{"formula": "rhombohedral Nb5C2N3", "sg": "R-3m", "xc": "PET-OMAD-S (machine-learned potential)", "bulk elastic modulus [GPa]": 283}
{"formula": "orthorhombic In2Al2PAs3", "sg": "Pmm2", "xc": "GGA-PBEsol", "bulk elastic modulus [GPa]": 67}
{"formula": "PtSi", "sg": "Fm-3m", "xc": "SevenNet-l3i5 (machine-learned potential)", "bulk elastic modulus [GPa]": 179}
{"formula": "trigonal InBNP", "sg": "P3m1", "xc": "MACE-MPA-0 (machine-learned potential)", "bulk elastic modulus [GPa]": 76}
{"formula": "rock-salt PbTe", "sg": "Fm-3m", "lab value": "bulk modulus = 39.8 GPa", "xc": "GGA-PBE", "bulk elastic modulus [GPa]": 39}
{"formula": "Mg2Mn4S5Se", "sg": "P3m1", "xc": "MACE-MPA-0 (machine-learned potential)", "bulk elastic modulus [GPa]": 47}
{"formula": "alpha-AuTi3", "xc": "GGA-PBEsol", "bulk elastic modulus [GPa]": 147}
{"formula": "cubic Li3Ga", "sg": "Fm-3m", "xc": "LDA", "bulk elastic modulus [GPa]": 32}
{"formula": "BAlAsSb", "sg": "Pmm2", "xc": "GGA-PBEsol", "bulk elastic modulus [GPa]": 81}
{"formula": "W2SiC", "sg": "P4/mmm", "case": "on the lattice of Ta2SiC", "xc": "GGA-PBE", "bulk elastic modulus [GPa]": 180}
{"formula": "cubic Li3In", "sg": "Fm-3m", "xc": "r2SCAN+D3(BJ)", "bulk elastic modulus [GPa]": 27}
{"formula": "trigonal InGa3N3As", "sg": "P3m1", "xc": "PET-OMAD-S (machine-learned potential)", "bulk elastic modulus [GPa]": 118}
{"formula": "trigonal ordered GeS0.5Se1.5", "sg": "P3m1", "xc": "PBE+D3(BJ)", "bulk elastic modulus [GPa]": 39}
{"formula": "tetragonal ZrSnTe", "sg": "P4/nmm", "xc": "LDA", "bulk elastic modulus [GPa]": 98}
{"formula": "hexagonal Ta3Ir3Ge2Si", "sg": "P-6", "xc": "MACE-MPA-0 (machine-learned potential)", "bulk elastic modulus [GPa]": 243}
{"formula": "trigonal Cu3IBr2", "sg": "P-3m1", "xc": "GFN1-xTB (tight binding)", "bulk elastic modulus [GPa]": 68}
{"formula": "HfNb3S8", "sg": "Cmmm", "xc": "MACE-MPA-0 (machine-learned potential)", "bulk elastic modulus [GPa]": 90}
{"formula": "tetragonal ordered KCl0.5Br0.5", "sg": "P4/mmm", "case": "using the Tl2ClBr cell parameters", "xc": "GGA-PBE", "bulk elastic modulus [GPa]": 15}
{"formula": "trigonal CoNi7Si4", "sg": "P-3m1", "xc": "PET-OMat-S (machine-learned potential)", "bulk elastic modulus [GPa]": 207}
{"formula": "B2 NiAl", "sg": "Pm-3m", "lab value": "bulk modulus = 158 GPa", "xc": "r²SCAN", "bulk elastic modulus [GPa]": 176}
{"formula": "monoclinic Ta5NbN3", "sg": "Cm", "xc": "MACE-MPA-0 (machine-learned potential)", "bulk elastic modulus [GPa]": 298}
{"formula": "ScGa2AlO6", "sg": "Cm", "xc": "SevenNet-0 (machine-learned potential)", "bulk elastic modulus [GPa]": 155}
{"formula": "hexagonal CaMg4Mn", "sg": "P-6m2", "xc": "MACE-MPA-0 (machine-learned potential)", "bulk elastic modulus [GPa]": 30}
{"formula": "cubic PtS2", "sg": "Pa-3", "xc": "optB88-vdW", "bulk elastic modulus [GPa]": 135}